ZrTiO₄ [No. 119], Ti-site Nb, -1% (001) epitaxial strain, dopant fraction 1/5; DFT (LDA); substitution energy: 1.4 eV
hexagonal MoTe₂, free-standing 2D crystal, 2-layer stack; rSCAN; ionization energy: 5.0 eV [expt.: MoTe2 (P63/mmc): ionisation energy = 4.9 eV ((0001) face, photoemission)]
In₆TeS₂Se₃, free-standing 2D crystal; HSE06@PBE; calculated energy gap: 2.1 eV
IrRh2Al3 [C2/m], (001) surface, 12.6 Å film; DFT (PBE); DOS within ~0.2 eV of E_F: 0.286 states/eV per atom
In₃Al₂P₅ [No. 160], (112̄0) surface plane, film 6.1 angstroms in thickness; DFT (PBE); calculated direct band gap: 0.763 eV [expt.: In3Al2P5 (alloy, P63mc): band gap = 2.23 eV (nanostructure, 300 K, photoluminescence)]
L10 FePt [No. 123]; PET-OMat-S (machine-learned potential); V/N: 13 Å3/atom [expt.: volume = 13.80 Å³/atom (diffraction)]
Zr₄CN₃ [No. 221]; SevenNet-0 (machine-learned potential); ΔE_f: -1.5 eV per atom
Ge₂SiC [No. 156], Si-site Mg, site fraction 1/9; PW91 (remark: doubtful: it includes the strain energy of another functional's geometry); substitution energy: 0.8 eV